Task: estimate the r2SCAN+rVV10 result for BaHfBr6 in P63/m.
Answer: formation energy -1.88 eV/atom

Task: estimate the r2SCAN+rVV10 result for F2GdH2N in P2_1/m.
Answer: formation energy -2.35 eV/atom

Task: estimate the PBE result for diiridium phosphide in Fm-3m.
Answer: formation energy -0.40 eV/atom

Task: estimate the r2SCAN result for Ba(OH)2·H2O in Cm.
Answer: formation energy -1.59 eV/atom
Experiment gives Ba(OH)2(H2O) (phase not stated) a formation enthalpy of -299 kcal/mol (298 K).

Q: What does PBEsol give for FeNi3Be3Si in R3?
A: The formation energy is -0.35 eV/atom.

Q: What does r2SCAN+rVV10 give for Br4Cu2Hg in I-42m?
A: The formation energy is -0.40 eV/atom.

Q: What does r2SCAN+U give for lithium manganese oxide in P2/m?
A: The formation energy is -2.02 eV/atom.
Experiment gives LiMn2O4 (Fd-3m) a formation enthalpy of -1381 kJ/mol, or -2.044 eV/atom (298 K).

Q: What does PBE give for Ag5Li7Sb4 in P-43m?
A: The formation energy is -0.39 eV/atom.

Task: estimate the r2SCAN result for Eu(OH)2I in P21/m.
Answer: formation energy -1.79 eV/atom

Q: What does r2SCAN give for As3K2Sn3Tl in P3m1?
A: The formation energy is -0.33 eV/atom.

Q: What does PBE give for trirutile O6V2W?
A: The formation energy is -2.24 eV/atom.

Q: What does r2SCAN+rVV10 give for SeTe2 in C2?
A: The formation energy is -0.02 eV/atom.

Task: estimate the r2SCAN+rVV10 result for WSeS in Pnma.
Answer: formation energy -0.76 eV/atom

Q: What does r2SCAN+rVV10 give for LiNaRb2Te2 in Pccm?
A: The formation energy is -1.22 eV/atom.

Task: estimate the PBE result for trirutile LiNbO6W.
Answer: formation energy -2.38 eV/atom

Task: estimate the r2SCAN+rVV10 result for Os4PdSe2Ta12 in I4/mmm.
Answer: formation energy -0.30 eV/atom